Calculations on cubic potassium tantalate with GGA-PBE yield an average electron effective mass of 0.40 m0. In experiments on it, the electron mass is 0.8 m_e (perovskite, density-of-states, Seebeck coefficient). Calculations on CuAu-ordered InGaP2 (space group P-4m2) (+2% biaxial strain in the (001) plane, other dimensions held) with rSCAN yield an average electron effective mass of 0.09 m0. Measurements on InGaP2 (alloy, F-43m) find an electron mass of 0.092 m_e (film, optically detected cyclotron resonance). With GGA-PBEsol, we obtain for zinc-blende CdTe (space group F-43m) (+0.5% biaxial strain in the (001) plane) an average electron effective mass of 0.05 m0. Experiment gives unstrained CdTe (zincblende, F-43m) an electron mass of 0.1 m_e. With GGA-PBE, we obtain for beryllium chloride (BeCl2) (space group P3121) an average electron effective mass of 0.45 m0. Calculations on rock-salt strontium oxide (space group Fm-3m) ((111)-plane biaxial strain: -0.5%) with PBEsol+D3(BJ) yield an average electron effective mass of 0.49 m0. Measurements on unstrained SrO (Fm-3m) find an electron mass of 0.77 m_e (polaron, Hall mobility). Calculations on B1 barium telluride ((001)-plane biaxial strain: +1%) with revPBE (remark: doubtful) yield an average electron effective mass of 0.29 m0. Calculations on hexagonal lithium phosphide (space group P63/mmc) ((11-20) in-plane biaxial strain of +1.5%, no out-of-plane cell relaxation) with GGA-PBE yield an average electron effective mass of 0.31 m0. Calculations on hexagonal lanthanum oxysulfide ((0001)-plane biaxial strain: +0.8%) with GGA-PBEsol yield an average electron effective mass of 0.92 m0. With GGA-PBE, we obtain for dolomite CaMgC2O6 (at 3 GPa) an average electron effective mass of 1.90 m0. Calculations on potassium peroxide (KO) (space group P63/mmc) with GGA-PBEsol yield an average electron effective mass of 1.01 m0. With GGA-PBEsol, we obtain for CuAu-ordered GaAlAs2 (space group P-4m2) (+1.6% uniaxial strain along [001], other dimensions held) (remark: doubtful) an average electron effective mass of 0.07 m0. Calculations on zinc-blende ZnS (space group F-43m) (at 2.5 GPa) with GGA-PBEsol yield an average electron effective mass of 0.17 m0. Measurements on ZnS (zincblende, F-43m) at ambient pressure find an electron mass of 0.34 m_e (average mass at zone centre). With r²SCAN, we obtain for ordered Ga0.5Al0.5P (space group P3m1) an average electron effective mass of 0.29 m0. With BLYP, we obtain for CaZn2P2 (space group P-3m1) (-2% uniaxial strain along [0001]) an average electron effective mass of 0.21 m0. Calculations on CaZn2As2 (space group P-3m1) with WC yield an average electron effective mass of 0.20 m0. Calculations on rock-salt SrTe (space group Fm-3m) (+2.4% biaxial strain in the (110) plane, other dimensions held) with WC (remark: doubtful) yield an average electron effective mass of 0.35 m0. Calculations on gamma-CuBr (space group F-43m) with GGA-PBE yield an average electron effective mass of 0.12 m0. Measurements on it find an electron mass of 0.2 m_e (zincblende). Calculations on ordered Mg0.75Zn0.25O (space group Pm-3m) with r²SCAN yield an average electron effective mass of 0.30 m0. With GGA-PBE, we obtain for smithsonite (zinc carbonate) an average electron effective mass of 0.67 m0. Calculations on YSc2GaN4 (space group Cmmm) with r²SCAN yield an average electron effective mass of 0.29 m0. With GGA-PBEsol, we obtain for cesium hexafluoroantimonate (CsSbF6) (space group R-3) (fixed CsBrF6 cell) an average electron effective mass of 0.87 m0. Calculations on ordered Ge0.25Si0.75 (space group P3m1) ((0001)-plane biaxial strain: +1.6%) with AM05 yield an average electron effective mass of 0.28 m0. With DFT-LDA, we obtain for GaBP2 (space group P-4m2) (remark: doubtful: the gap is so narrow that the bands may be inverted) an average electron effective mass of 0.32 m0. With DFT-LDA, we obtain for cubic boron arsenide ((001)-plane biaxial strain: +1.2%) an average electron effective mass of 0.30 m0.